Task: estimate the r2SCAN result for the (110) surface of Mn4FeNi5 [C2/m] (7.7 Å film).
Answer: surface energy 2.02 J/m2

Task: estimate the PBEsol result for the (110) surface of PbSn2S2Se [Cmc2_1] (d_slab = 5.7 Å).
Answer: surface energy 0.15 J/m2

Task: estimate the r2SCAN result for a Pd substitutional on Au (PdAu) in Au-Zn compound Au2Zn3 [P-3m1] (site fraction 1/18).
Answer: density of states within about 0.4 eV of the Fermi level 0.329 states/eV per atom

Q: What does PBEsol give for a Zn substitutional on Al (ZnAl) (4-fold site) in dicalcium aluminate [Fmmm] (site fraction 1/8) (remark: doubtful: the moment doesn't fit the electron count, so bands are partly filled on this k-mesh)?
A: The net spin moment of the cell is 0.769 μB and the largest spin moment on one atom is 0.091 μB.

Task: estimate the LDA result for the (11-20) surface of ScCrAs2 [R-3m] (7.5 Å film) (remark: doubtful: it includes the strain energy of another functional's geometry).
Answer: surface energy 1.62 J/m2

Task: estimate the PBEsol+DMFT result for the (010) surface of Ti-Nb compound Ti3Nb [Amm2] (d_slab = 4.7 Å).
Answer: largest lasting moment of a d shell in the paramagnet 0.403 μB, largest instantaneous moment of a d shell 1.816 μB and mass enhancement of the quasiparticles 1.299

Q: What does r2SCAN give for Ni3B2 [C2/m]?
A: The density of states within about 0.4 eV of the Fermi level is 0.430 states/eV per atom.

Q: What does r2SCAN give for hafnium germanate [P2_12_12]?
A: The lattice constant a is 4.613 Å, the lattice constant b is 5.017 Å and the lattice constant c is 5.516 Å.

Task: estimate the PBEsol result for the (101) surface of α-tellurium dioxide [P4_12_12] (d_slab = 4.1 Å).
Answer: calculated smallest direct gap 2.169 eV
Experimentally, bulk TeO2 (alpha-TeO2 (paratellurite), P41212) has a smallest direct gap of 3.79 eV (powder, diffuse reflectance spectroscopy).

Q: What does r2SCAN give for a neutral Pt-on-Sc antisite (site 2 of 3) in Sc5PtNi4 [P4/mmm] (40-atom cell, from the pure elements) (remark: doubtful)?
A: The formation energy is -0.09 eV.

Task: estimate the r2SCAN result for a neutral Nb-site vacancy (VNb) (site 4 of 6) in Nb-Ru-Pt compound Nb14RuPt [Cmmm] (32 atoms per supercell, pure elements as reference).
Answer: formation energy 2.80 eV

Q: What does rev-vdW-DF2 give for the (110) surface of Nb2W2Mo [Fmm2] (9.1 Å film) (remark: doubtful: it includes the strain energy of another functional's geometry)?
A: The surface energy is 3.23 J/m2.